Formula; Space group; Theory; Spin moment of U [μB]; experimental value
USi2; I41/amd; r²SCAN+rVV10; 2.11; -
uranium trisilicide (USi3); No. 221; r²SCAN0; 1.83; -
uranium diarsenide (UAs2); No. 129; rVV10; 1.67; ordered moment = 1.61 μB (for U)
UO; Fm-3m; BEEF-vdW; 1.80; -
UAl3; Pm-3m; r2SCAN meta-GGA; 2.31; -
uranium tetraboride (UB4); No. 127; DFT (PBE); 0.94; -
UO2; Fm-3m; RPBE; 1.70; ordered moment = 1.8 μB (for U, neutron diffraction)
uranium diboride (UB2); No. 191; r²SCAN-L; 0.00; -